Task: estimate the LDA result for CoIr in P4/mmm.
Answer: bulk modulus 350 GPa

Task: estimate the PBE result for AlNi in C2/m.
Answer: volume 12.4 Å³/atom
In the lab, AlNi (Pm-3m) shows a volume of 11.96 Å³/atom (diffraction).

Q: What does PBE give for the (11-20) facet of InAl2Sb3 in P3m1 (6.6 Å thin film)?
A: The electron affinity is 4.76 eV.

Task: estimate the PBEsol result for GeCO4 in P1.
Answer: mean electron mass 0.74 m_e

Task: estimate the PBE+D3(BJ) result for a sheet of Hf2Zr3S10 in C2/m (2 layers).
Answer: ionization energy 6.35 eV

Task: estimate the PBE result for a film with its surfaces parallel to the (100) planes of ZrTiSi2 (thickness ≈ 8 Å, indices referred to the ordered cell, V substituted for the outermost Ti).
Answer: mean distance to the nearest neighbour 2.495 Å, height between the outermost atoms 5.751 Å and distance from a replaced site to the nearest atom of the rest of the film 2.427 Å

Task: estimate the r2SCAN result for WMoCSi in P3m1.
Answer: density of states within about 0.4 eV of the Fermi level 0.409 states/eV per atom

Task: estimate the PBE result for the (100) surface of MgCu2O3 in Pmmn (4.1 Å film).
Answer: work function 5.01 eV

Task: estimate the WC result for V_Ba^{×} in Ba2NaOsO6 in Fm-3m (supercell of 30 atoms).
Answer: net spin moment of the cell 0.002 μB and largest spin moment on one atom 0.001 μB

Q: What does LDA give for Cs2Pt3S4 in Fmmm (remark: doubtful: it includes the strain energy of another functional's geometry)?
A: The energy of formation is -0.85 eV/atom.

Task: estimate the PBE result for V_O^{×} (next to 1 Hf and 2 Zr) in HZO in Cmmm (supercell of 24 atoms).
Answer: mean outward shift of the defect site's first shell of neighbours -0.007 Å and largest shift of a host atom 0.041 Å

Q: What does MACE-MPA-0 (machine-learned potential) give for L12 FeNi3?
A: The volume is 11.2 Å³/atom.
In the lab, it shows a volume of 11.14 Å³/atom (diffraction).

Task: estimate the r2SCAN result for Cl_O (site 5 of 6) in Ba3HfTi2O9 in Pmm2 (1 out of 18) (remark: doubtful).
Answer: substitution energy 4.35 eV

Task: estimate the PBEsol result for the (11-20) surface of PtSeTe in P3m1 (5.9 Å film).
Answer: work function 5.09 eV

Q: What does r2SCAN give for SnSi3 in R3m (remark: doubtful: it includes the strain energy of another functional's geometry)?
A: The energy of formation is 0.14 eV/atom.

Q: What does PBEsol give for V_Fe^{×} in L12 Pd3Fe (32-atom simulation cell, Pd-rich chemical potentials) (remark: doubtful)?
A: The defect formation energy is 1.03 eV.

Q: What does PBE give for Zn3PbSn2As3P3 in Pmm2?
A: The calculated band gap is 0.00 eV.

Q: What does LDA give for the (0 1 0) facet of CaPtGa in Pnma (8.8 Å thin film)?
A: The work function is 3.79 eV.

Q: What does WC give for TiSn2SiO8 in P3m1?
A: The calculated band gap is 3.05 eV.

Q: What does r2SCAN+D3(BJ) give for V_Se^{×} (site 1 of 3) in WMoSe3Te in P3m1 (24-atom host supercell, chemical potentials taken from the elemental phases)?
A: The defect formation energy is 3.61 eV.

Q: What does PBE give for MgZnO2 in P-4m2?
A: The density is 4.117 g/cm³, the mean distance to the nearest neighbour is 1.991 Å, the mean distance from Zn to its 4 nearest neighbours is 2.011 Å and the mean distance from Mg to its 4 nearest neighbours is 1.985 Å.

Task: estimate the PBEsol result for the (0001) facet of yttrium oxide in R-3c (10.1 Å thin film).
Answer: electron affinity 0.46 eV
In experiments on Y2O3 (Ia-3), the electron affinity is 1.84 eV.

Task: estimate the SCAN result for Al_As^{×} (site 1 of 2) in InAl4P3As2 in Cm (supercell of 30 atoms) (remark: doubtful: the moment doesn't fit the electron count, so bands are partly filled on this k-mesh).
Answer: net spin moment of the cell 1.545 μB and largest spin moment on one atom 0.136 μB

Task: estimate the r2SCAN result for HfNiGeSi in P21/m.
Answer: calculated band gap 0.00 eV